Calculated properties

rock-salt AgCl [Fm-3m] / PBEsol+D3 / calculated band gap: 0.9 eV; vs measured: band gap 3.29 eV (indirect)
TiCoGa5 [P4/mmm], at 3 GPa / PBE / calculated band gap: 0.0 eV
NaAuC2N2 [R-3], at 7.5 GPa / PBEsol (remark: doubtful: the gap is so narrow that the bands may be crossed or inverted) / calculated band gap: 0.0 eV
HfS3 [P2_1/m, #11] / LDA / calculated band gap: 0.9 eV; vs measured: optical gap 2.8 eV (ZrSe3 type, optical absorption)
ordered Sn0.5Si0.5C [P6_3mc, #186], shear strain of +1.5% between the [1-100] and [0001] directions / HSE06 / calculated band gap: 1.9 eV
Sr2SiCO6 [R32, #155] / GLLB-SC / calculated band gap: 7.0 eV
NbScO4 [P-4m2, #115], with the lattice vectors of AlNbO4 / PBEsol / calculated band gap: 1.9 eV; vs measured: unstrained NbScO4 (monoclinic wolframite-type, P2/c): band gap 4.8 eV (powder, UV-vis diffuse reflectance)
SnMn2S4 [Cmmm, #65], ε_biax = +1.2% in the (001) plane / r²SCAN / calculated band gap: 0.4 eV
wilkmanite (Ni3Se4), ε_biax = +4.5% in the (010) plane / LAK / calculated band gap: 0.0 eV; vs measured: unstrained Ni3Se4 (C2/m): band gap 0 eV (metallic, no gap)
AlBNAs [P-6m2, #187], ε_biax = +0.5% in the (0001) plane / HSE06@PBE / calculated band gap: 1.0 eV
ordered W0.5Mo0.5Te2 [P-6m2, #187] / GW (G0W0 from PBE) / calculated band gap: 1.1 eV
wurtzite BeO [P6_3mc, #186], -0.8% uniaxial deformation along [0001] / GW (G0W0 from LDA) / calculated band gap: 10.7 eV; vs measured: unstrained BeO (P63mc): band gap 10.6 eV
InGaScN3 [I4mm], on the lattice of InGaAlN3 / r²SCAN / calculated band gap: 0.7 eV
HgGe2SnTe5 [P3m1, #156] / rev-vdW-DF2 / calculated band gap: 0.0 eV
YAgCs2Cl6 [Fm-3m, #225], +4.5% strain along [001], no Poisson relaxation / PBE / calculated band gap: 3.6 eV
tetragonal perovskite TiPbO3 / mBJ / calculated band gap: 2.7 eV